rhombohedral CrVF6 (R-3, #148) was studied in DFT (r2SCAN), where its maximum site-projected spin moment equals 2.901 μ_B. Within DFT (r2SCAN), rhombohedral BaVF6 (R-3m, #166) is found to have a maximum site-projected spin moment of 0.960 μ_B. orthorhombic Cr3Ir13 (Amm2, #38) was studied in DFT (r2SCAN) (remark: doubtful: two programs disagree under PBEsol), where its maximum site-projected spin moment equals 2.486 μ_B. Within PBEsol+U, rhombohedral CsPrS2 (R-3m, #166) (remark: doubtful: the smearing may have much effect on the result) is found to have a maximum site-projected spin moment of 1.918 μ_B. rhombohedral CuMn2NbO6 (R3, #146) was studied in optPBE-vdW, where its maximum site-projected spin moment equals 4.191 μ_B. cubic TaCoAgAl (F-43m, #216) (on the lattice of TaRuAgAl) was studied in SCAN, where its maximum site-projected spin moment equals 1.564 μ_B. Within AM05, trigonal PbCo2F6 (P-31m, #162) is found to have a maximum site-projected spin moment of 2.557 μ_B. Na6Fe2O5 (Cm) was studied in DFT (PBEsol), where its maximum site-projected spin moment equals 2.924 μ_B. Within DFT (r2SCAN), monoclinic Ca2CuF8 (C2/m, #12) (+3% biaxial strain in the (010) plane) is found to have a maximum site-projected spin moment of 0.620 μ_B, a strain energy per atom of 10.96 meV atom⁻¹ and a mean in-plane stress σ_∥ (positive = tensile) of 4.756 GPa. Within DFT (r2SCAN), cubic SrMnIn3 (Pm-3m, #221) (-1% uniaxial strain along [001]) is found to have a maximum site-projected spin moment of 3.147 μ_B, a strain energy per atom of 1.146 meV atom⁻¹ and a uniaxial tensile stress (negative in compression) of -1.325 GPa. trigonal V2CrS4Se2 (P3m1, #156) (+0.75% biaxial strain in the (0001) plane) was studied in hybrid DFT (HSE06) (remark: doubtful: the run may have ended in a false, metastable or unconverged electronic or spin state), where its maximum site-projected spin moment equals 1.119 μ_B. Within hybrid DFT (HSE06), tetragonal Ba2SrRuS6 (I4/m, #87) is found to have a maximum site-projected spin moment of 0.009 μ_B. Cu2CdSnO4 (C2) was studied in rev-vdW-DF2+SOC, where its maximum site-projected spin moment equals 0.418 μ_B and its largest single-atom μ_orb (magnitude) equals 0.078 μ_B. tetragonal strontium iron niobate (Sr2FeNbO6) (I4/m, #87) was studied in DFT (r2SCAN) (remark: not the ground state), where its maximum site-projected spin moment equals 4.127 μ_B. Within HSE06+D3(BJ), monoclinic C8H20AsLiO4 (C2/c, #15) is found to have a maximum site-projected spin moment of 0.759 μ_B. Within HSE12s, Ag2CrO2 (P-3m1) (spins parallel) is found to have a maximum site-projected spin moment of 2.863 μ_B. Within GAM, rhombohedral NiZrO3 (R-3, #148) is found to have a maximum site-projected spin moment of 1.534 μ_B. monoclinic C10H24N2NiO6 (C2, #5) (at 4 GPa) was studied in optB86b-vdW+U, where its maximum site-projected spin moment equals 1.789 μ_B. trigonal BaDyO6I (P312, #149) was studied in hybrid DFT (HSE06), where its maximum site-projected spin moment equals 4.911 μ_B. MgVO3 (Cmcm) (+2.4% biaxial strain in the (100) plane, other dimensions held) was studied in TASK, where its maximum site-projected spin moment equals 1.140 μ_B. Within hybrid DFT (HSE06), tetragonal LaCuV2O7Cl (P4/mmm, #123) (on the lattice of LaCuTa2O7Cl) is found to have a maximum site-projected spin moment of 0.771 μ_B. Within MGGAC, monoclinic Na2AlNiO4 (P2/m, #10) (remark: not the ground state) is found to have a maximum site-projected spin moment of 0.943 μ_B. Within AM05, LiOsP2O6 (R3m) (remark: doubtful: the smearing may have much effect on the result) is found to have a maximum site-projected spin moment of 1.605 μ_B. Within LDA+U, K2NiF4-type La2NiO4 (+4.5% uniaxial strain along [001]) (remark: not the ground state) is found to have a maximum site-projected spin moment of 1.777 μ_B. When unstrained La2NiO4 (P42/ncm) is measured, the ordered moment is 1.7 μB (for Ni, roughly). Within PBEsol+U, trigonal Sr3MgFe2O9 (P-3m1, #164) is found to have a maximum site-projected spin moment of 3.101 μ_B. Within DFT (r2SCAN), orthorhombic Ag2CrSe2F (Pmmn, #59) (spins alternating (010) planes) is found to have a maximum site-projected spin moment of 3.093 μ_B and an energy relative to the FM-initialized state of 51.63 meV per Cr atom. Within DFT (PBEsol), MnGe4S5 (I4) (on the lattice of MnGe4Se5) is found to have a maximum site-projected spin moment of 4.242 μ_B. LaNd2SnO (P4/mmm) was studied in HISS (remark: doubtful: the cells may be in different spin or electronic states, so their differences needn't come from the stated change), where its maximum site-projected spin moment equals 3.012 μ_B. Within WC, trigonal BaMoPO6 (P312, #149) is found to have a maximum site-projected spin moment of 0.767 μ_B. rhombohedral RbIn2TiCl6 (R3, #146) was studied in hybrid DFT (HSE06), where its maximum site-projected spin moment equals 0.937 μ_B. trigonal dicesium hexachloroplutonate (Cs2PuCl6) (P-3m1, #164) was studied in DFT (PBEsol), where its maximum site-projected spin moment equals 3.954 μ_B. Within DFT (r2SCAN), BiVCl6 (R-3) is found to have a maximum site-projected spin moment of 1.861 μ_B.